{"compound": "tetragonal Ni3Au4", "space_group": "No. 139", "method": "PBEsol+DMFT", "largest long-lived d-shell local moment in the paramagnetic state [μ_B]": 0.373, "largest instantaneous d-electron local moment [μ_B]": 1.022, "QP mass enhancement": 2.436}
{"compound": "orthorhombic Cs3NaTe4", "space_group": "No. 71", "method": "B1WC", "calculated minimum vertical band gap [eV]": 1.665}
{"compound": "trigonal Ba4TaNbO9", "space_group": "No. 158", "method": "r²SCAN", "m_e* [m_0]": 1.62}
{"compound": "vacancy-ordered double perovskite Rb2SnCl6", "system": "fixed Cs2SnCl6 cell", "method": "GGA-PBEsol", "modulus of rigidity (Hill average) [GPa]": 4.87, "aggregate Young's modulus Y (VRH) [GPa]": 12.05, "elastic stiffness c11 [GPa]": 12.95, "elastic stiffness c12 [GPa]": 4.95, "elastic stiffness c44 [GPa]": 5.56}
{"compound": "FeAl", "space_group": "Pm-3m", "system": "-2% uniaxial strain along [110]", "method": "PBEsol+DMFT", "largest long-lived d-shell local moment in the paramagnetic state [μ_B]": 0.576, "largest instantaneous d-electron local moment [μ_B]": 1.720, "QP mass enhancement": 1.744}
{"compound": "trigonal Ba3Au2Zn2P4", "space_group": "No. 164", "method": "r²SCAN", "volume [Å3/atom]": 24.3}
{"compound": "hexagonal YIr2Zn3", "space_group": "No. 191", "method": "GGA-PBEsol", "ΔH_f [eV/atom]": -0.40}
{"compound": "Lu3HfN4", "space_group": "Cmmm", "method": "LAK", "remark": "doubtful: it includes the strain energy of another functional's geometry", "ΔH_f [eV/atom]": -1.96}
{"compound": "tetragonal AgGaS2", "system": "ε_biax = -0.8% in the (110) plane", "method": "PET-OMat-S (machine-learned potential)", "volume [Å3/atom]": 21.9, "measured": "unstrained AgGaS2 (I-42d): volume 21.15 Å³/atom (diffraction)"}
{"compound": "C6Cl4O2", "space_group": "P21/c", "system": "-1.5% biaxial strain in the (001) plane", "method": "HSE06+D3", "maximum first-shell O–neighbour separation r_max [Å]": 1.212}
{"compound": "trigonal TiCrMo2C2N2", "space_group": "No. 164", "method": "GGA-PBEsol", "net magnetic moment μ [Bohr magnetons per atom]": 0.08}
{"compound": "B7N4P3", "space_group": "I-4m2", "system": "+2% uniaxial strain along [100]", "method": "GGA-PBEsol", "E(ε) − E(0) [meV per atom]": 4.993, "uniaxial stress (+ tensile, − compressive) [GPa]": 9.938}
{"compound": "monoclinic Zr3HfSe2Te6", "space_group": "No. 10", "system": "(010) in-plane biaxial strain of +2.4%, no out-of-plane cell relaxation", "method": "r2SCAN+rVV10", "DOS near E_F (about ±0.4 eV) [states/eV per atom]": 0.204, "E(ε) − E(0) [meV per atom]": 6.234, "mean biaxial stress (tension positive) [GPa]": 1.381}
{"compound": "rhombohedral IrNi3Cu3Al", "space_group": "No. 160", "method": "r²SCAN", "cell parameter a [Å]": 4.050, "c-axis length [Å]": 19.77, "calculated density [g/cm³]": 10.39, "average nearest-neighbor distance ⟨d_NN⟩ [Å]": 2.436}
{"compound": "tetragonal WFe2Ni", "space_group": "No. 123", "system": "ε_biax = -0.8% in the (001) plane", "method": "LDA", "remark": "doubtful", "E(ε) − E(0) [meV per atom]": 1.865, "mean biaxial stress (tension positive) [GPa]": -3.375}
{"compound": "PdNiInSn", "space_group": "P4mm", "method": "PBEsol+DMFT", "largest long-lived d-shell local moment in the paramagnetic state [μ_B]": 0.069, "largest instantaneous d-electron local moment [μ_B]": 0.956, "QP mass enhancement": 1.214}